First-principles data

Calculations on orthorhombic ZrLaC [Pmmn, orthorhombic] with rev-vdW-DF2 (remark: doubtful: it includes the strain energy of another functional's geometry) yield a formation energy of -0.44 eV per atom.
Calculations on tetragonal IrMnTiHf [P4mm, tetragonal] with r2SCAN meta-GGA yield a formation energy of -0.61 eV per atom.
Calculations on tetragonal Mg₄Rb₂KCsAs₄ [I4mm, tetragonal] with HSE06 hybrid DFT yield a formation energy of -0.76 eV per atom.
Calculations on hexagonal Os₂N [P6₃/mmc, hexagonal] with TM yield a formation energy of 0.72 eV per atom.
Calculations on Ni5Au [P4/mmm] with DFT (PBEsol) yield a formation energy of 0.09 eV per atom.
With MACE-MPA-0 (machine-learned potential), we obtain for orthorhombic Cs₅ClI₄ [Immm, orthorhombic] a formation energy of -1.75 eV per atom.
With HSE06 hybrid DFT, we obtain for CrB-type strontium monosilicide a formation energy of -0.48 eV per atom. Experimentally, SrSi (Cmcm) has a formation enthalpy of -103.4 kJ/mol (powder, 298 K, Knudsen effusion mass spectrometry and weight loss).
With DFT-LDA, we obtain for monoclinic ScYRb₂Se₄ [P2/m, monoclinic] (remark: doubtful: it includes the strain energy of another functional's geometry) a formation energy of -1.70 eV per atom.
With BLYP, we obtain for La6As2Se3S [C2] (remark: doubtful: it includes the strain energy of another functional's geometry) a formation energy of -1.98 eV per atom.
Calculations on SnPbSi4C2Ge4 [Cm] with r2SCAN meta-GGA yield a formation energy of 0.30 eV per atom.
Calculations on orthorhombic Mo₂WSi₆ [C222, orthorhombic] with DFT-LDA (remark: doubtful: it includes the strain energy of another functional's geometry) yield a formation energy of -0.49 eV per atom.
With MS-PBEl, we obtain for rhombohedral BiMgLi [R3̄m, rhombohedral] (remark: doubtful: it includes the strain energy of another functional's geometry) a formation energy of -0.42 eV per atom.
With LDA+SOC, we obtain for tetragonal AlCuSrSi₂ [I4̄m2, tetragonal] (remark: doubtful: it includes the strain energy of another functional's geometry) a formation energy of -0.38 eV per atom.
With r2SCAN meta-GGA, we obtain for orthorhombic Zn₃MgSe₄ [Pmm2, orthorhombic] a formation energy of -0.99 eV per atom.
Calculations on rhombohedral In₂AlGa₂Sb₅ [R3m, rhombohedral] with PET-OMat-S (machine-learned potential) yield a formation energy of -0.11 eV per atom.
Calculations on tetragonal NiCaSiGe₂ [I4mm, tetragonal] with DFT-LDA (remark: doubtful: it includes the strain energy of another functional's geometry) yield a formation energy of -0.52 eV per atom.